Compound; Space group; experimental value; Theory; Remark; Result
monoclinic Mn₈Ca₃SrO₁₆; Pm, no. 6; -; HSE06 hybrid DFT; -; "highest magnetic moment on any atom 3.34 Bohr magnetons; magnetization 0.00 T; ferromagnetic stabilization energy relative to the lowest competing magnetic order -53 meV per magnetic atom"
trigonal Co₁₄Y₂₁RbSi₁₄Cl₁₄; P-3, no. 147; -; r2SCAN+rVV10; -; "highest magnetic moment on any atom 0.61 Bohr magnetons; magnetization 0.00 T; abs((N_↑ − N_↓)/(N_↑ + N_↓)) at E_F 0.00 %; ferromagnetic stabilization energy relative to the lowest competing magnetic order -5 meV per magnetic atom"
tetragonal Ti₃Si; P4₂/n, no. 86; -; r2SCAN meta-GGA; -; "highest magnetic moment on any atom 0.60 Bohr magnetons; magnetization 0.00 T; abs((N_↑ − N_↓)/(N_↑ + N_↓)) at E_F 0.00 %; ferromagnetic stabilization energy relative to the lowest competing magnetic order -19 meV per magnetic atom"
orthorhombic Mn₃La₄O₁₂; Cmce, no. 64; -; r2SCAN meta-GGA; the magnetic order is undecided; "highest magnetic moment on any atom 2.34 Bohr magnetons; magnetization 0.15 T; ferromagnetic stabilization energy relative to the lowest competing magnetic order -12 meV per magnetic atom"
EuCu11SiO4(PO4)3; Cm; -; r2SCANh; the magnetic order is undecided; "highest magnetic moment on any atom 6.71 Bohr magnetons; magnetization 0.21 T"
tetragonal IrK₃O₄; I4/mmm, no. 139; -; r2SCAN meta-GGA; the magnetic order is undecided; "highest magnetic moment on any atom 0.66 Bohr magnetons; magnetization 0.17 T; ferromagnetic stabilization energy relative to the lowest competing magnetic order -0.2 meV per magnetic atom"
Sc3HfC2; P-3m1; -; DFT-LDA; the magnetic order is undecided; "highest magnetic moment on any atom 0.32 Bohr magnetons; magnetization 0.07 T; abs((N_↑ − N_↓)/(N_↑ + N_↓)) at E_F 1 %; ferromagnetic stabilization energy relative to the lowest competing magnetic order 0.0 meV per magnetic atom"
trigonal AlFeW₁₀; P3m1, no. 156; -; r2SCAN meta-GGA; -; "highest magnetic moment on any atom 2.69 Bohr magnetons; magnetization 0.00 T; abs((N_↑ − N_↓)/(N_↑ + N_↓)) at E_F 0.00 %; ferromagnetic stabilization energy relative to the lowest competing magnetic order -175 meV per magnetic atom"
cubic TaCu₆O₈Cl; Fm-3m, no. 225; -; r2SCAN+U+rVV10; -; "highest magnetic moment on any atom 0.66 Bohr magnetons; magnetization 0.00 T; ferromagnetic stabilization energy relative to the lowest competing magnetic order -34 meV per magnetic atom"
GdAgHg2Cd12S16; I-42m; -; r2SCAN+rVV10; the magnetic order is undecided; "highest magnetic moment on any atom 6.97 Bohr magnetons; magnetization 0.10 T; ferromagnetic stabilization energy relative to the lowest competing magnetic order -2 meV per magnetic atom"
orthorhombic Th₄CrNi₂N₇; Immm, no. 71; -; r2SCAN+rVV10; -; "highest magnetic moment on any atom 2.10 Bohr magnetons; magnetization 0.01 T; abs((N_↑ − N_↓)/(N_↑ + N_↓)) at E_F 0.00 %; ferromagnetic stabilization energy relative to the lowest competing magnetic order -92 meV per magnetic atom"
ScCoGe; P4/nmm; -; r2SCAN meta-GGA; -; "highest magnetic moment on any atom 0.98 Bohr magnetons; magnetization 0.00 T; abs((N_↑ − N_↓)/(N_↑ + N_↓)) at E_F 0.00 %; ferromagnetic stabilization energy relative to the lowest competing magnetic order -23 meV per magnetic atom"
hexagonal Ni₉Fe₃Mg₂P₇; P-6, no. 174; -; r2SCAN meta-GGA; -; "highest magnetic moment on any atom 1.27 Bohr magnetons; ferromagnetic stabilization energy relative to the lowest competing magnetic order -20 meV per magnetic atom"
monoclinic HfPu₂Ba₄O₁₀; P2₁/c, no. 14; -; r2SCAN+rVV10; the magnetic order is undecided; "highest magnetic moment on any atom 3.51 Bohr magnetons; magnetization 0.00 T; ferromagnetic stabilization energy relative to the lowest competing magnetic order 0.0 meV per magnetic atom"
monoclinic Gd₂O₆Se; C2/c, no. 15; -; r2SCAN meta-GGA; -; "highest magnetic moment on any atom 6.86 Bohr magnetons; magnetization 0.00 T; ferromagnetic stabilization energy relative to the lowest competing magnetic order -4 meV per magnetic atom"
monoclinic BeCo₂Y₂Si; C2/m, no. 12; -; r2SCAN meta-GGA; -; "highest magnetic moment on any atom 1.47 Bohr magnetons; magnetization 0.00 T; abs((N_↑ − N_↓)/(N_↑ + N_↓)) at E_F 0.00 %; ferromagnetic stabilization energy relative to the lowest competing magnetic order -29 meV per magnetic atom"
tetragonal Ga₂NiO₄; P4₁22, no. 91; -; r2SCANh; -; "highest magnetic moment on any atom 1.68 Bohr magnetons; magnetization 0.00 T; ferromagnetic stabilization energy relative to the lowest competing magnetic order -3 meV per magnetic atom"
cubic TaSc₃C₃; I4₁32, no. 214; -; r2SCAN+rVV10; -; "highest magnetic moment on any atom 0.03 Bohr magnetons; magnetization 0.05 T; abs((N_↑ − N_↓)/(N_↑ + N_↓)) at E_F 16 %"
Mn2Si3O(PO4)6; R-3; -; r2SCAN+U; -; "highest magnetic moment on any atom 2.56 Bohr magnetons; magnetization 0.00 T; ferromagnetic stabilization energy relative to the lowest competing magnetic order -4 meV per magnetic atom"
2H-VSe₂; -; -; r2SCAN+D4; -; "highest magnetic moment on any atom 1.05 Bohr magnetons; magnetization 0.00 T; ferromagnetic stabilization energy relative to the lowest competing magnetic order -2 meV per magnetic atom"
tetragonal VNb₂O₃; P4/mmm, no. 123; -; DFT (PBEsol); the magnetic order is undecided; "highest magnetic moment on any atom 0.23 Bohr magnetons; magnetization 0.05 T; abs((N_↑ − N_↓)/(N_↑ + N_↓)) at E_F 12 %; ferromagnetic stabilization energy relative to the lowest competing magnetic order 1 meV per magnetic atom"
monoclinic AlY₂Si; P2₁/m, no. 11; -; r2SCAN meta-GGA; -; "highest magnetic moment on any atom 0.11 Bohr magnetons; magnetization 0.00 T; abs((N_↑ − N_↓)/(N_↑ + N_↓)) at E_F 0.00 %; ferromagnetic stabilization energy relative to the lowest competing magnetic order -7 meV per magnetic atom"
hexagonal FeMn₅Ge₃; P6₃/mcm, no. 193; -; r2SCAN meta-GGA; the magnetic order is undecided; "highest magnetic moment on any atom 3.51 Bohr magnetons; magnetization 0.00 T; abs((N_↑ − N_↓)/(N_↑ + N_↓)) at E_F 0.00 %; ferromagnetic stabilization energy relative to the lowest competing magnetic order -8 meV per magnetic atom"
orthorhombic Ga₃Ni₈Fe; Immm, no. 71; -; r2SCAN meta-GGA; -; "highest magnetic moment on any atom 3.10 Bohr magnetons; magnetization 0.00 T; abs((N_↑ − N_↓)/(N_↑ + N_↓)) at E_F 0.00 %; ferromagnetic stabilization energy relative to the lowest competing magnetic order -14 meV per magnetic atom"
monoclinic Zr₂₅Ge₆N₈Te₄; C2/m, no. 12; -; r2SCAN meta-GGA; the magnetic order is undecided; "highest magnetic moment on any atom 0.06 Bohr magnetons; magnetization 0.00 T; abs((N_↑ − N_↓)/(N_↑ + N_↓)) at E_F 0.00 %"
triclinic Pd₂Ni₁₃; P-1, no. 2; -; r2SCAN meta-GGA; -; "highest magnetic moment on any atom 0.84 Bohr magnetons; magnetization 0.69 T; abs((N_↑ − N_↓)/(N_↑ + N_↓)) at E_F 76 %; ferromagnetic stabilization energy relative to the lowest competing magnetic order 121 meV per magnetic atom"
cubic Co₂Ta₃Si; Fd-3m, no. 227; -; r2SCAN meta-GGA; -; "highest magnetic moment on any atom 1.07 Bohr magnetons; magnetization 0.28 T; abs((N_↑ − N_↓)/(N_↑ + N_↓)) at E_F 8 %; ferromagnetic stabilization energy relative to the lowest competing magnetic order 6 meV per magnetic atom"
tetragonal MoVO₅; P4/n, no. 85; ordered moment = 0.41 μB (for V, 2 K, neutron powder diffraction); r2SCAN+U+rVV10; -; "highest magnetic moment on any atom 0.67 Bohr magnetons; magnetization 0.00 T; ferromagnetic stabilization energy relative to the lowest competing magnetic order -8 meV per magnetic atom"
monoclinic Mo₄Cu₅O₁₂; C2/m, no. 12; -; r2SCAN meta-GGA; the magnetic order is undecided; "highest magnetic moment on any atom 0.43 Bohr magnetons; magnetization 0.13 T; abs((N_↑ − N_↓)/(N_↑ + N_↓)) at E_F 93 %; ferromagnetic stabilization energy relative to the lowest competing magnetic order 1 meV per magnetic atom"
orthorhombic TiMnLi₂O₄; Imma, no. 74; -; r2SCAN+U; -; "highest magnetic moment on any atom 4.12 Bohr magnetons; magnetization 0.00 T; ferromagnetic stabilization energy relative to the lowest competing magnetic order -34 meV per magnetic atom"
tetragonal MnCu₁₆B₁₅S₃₂; P-4, no. 81; -; r2SCANh; the magnetic order is undecided; "highest magnetic moment on any atom 3.91 Bohr magnetons; magnetization 0.05 T"
orthorhombic AlCoW₆Ta₂; Pmma, no. 51; -; r2SCAN meta-GGA; -; "highest magnetic moment on any atom 1.06 Bohr magnetons; magnetization 0.00 T; abs((N_↑ − N_↓)/(N_↑ + N_↓)) at E_F 0.00 %; ferromagnetic stabilization energy relative to the lowest competing magnetic order -36 meV per magnetic atom"